cubic LaTiO3, pressurized to 3 GPa
functional: PBEsol
atomic volume: 12 A^3/atom
expt.: LaTiO3 (Pm-3m) at ambient pressure: volume = 12.05 Å³/atom (diffraction)

Ni-Ag-Hg compound NiAg2Hg (C2/m, no. 12)
functional: MACE-MPA-0 (machine-learned potential)
lowest zone-centre optic mode frequency (negative when imaginary): 24.66 cm^-1

magnesium zinc oxide MgZnO2 (P3m1, no. 156), (0001)-plane biaxial strain: +0.5%
functional: optB88-vdW
lowest zone-centre optic mode frequency (negative when imaginary): 144.4 cm^-1

barium strontium zirconium oxide BaSrZr2O6 (Fm-3m, no. 225)
functional: PBE
remark: doubtful
hole eff. mass (directional harmonic avg.): 1.288 m_0

K6FeO4 (P63mc)
functional: PBE+U
calculated Eg sampled on the k-grid (possibly larger than the full-zone gap, set to 0 when less than 0.1 eV): 0.00 eV

calcium titanium oxide CaTiO3 (R-3, no. 148)
functional: PBE
remark: doubtful
hole eff. mass (directional harmonic avg.): 2.356 m_0

layered alpha-LiAlO2, (0001)-plane biaxial strain: +2.4%
functional: HSE06@PBE
calculated electronic band gap: 7.6 eV

barium scandium tantalum oxide Ba2ScTaO6 (Pmm2, no. 25), ε_[100] = +1.5%, uniaxial
functional: rSCAN
electron effective mass m*: 0.56 m_0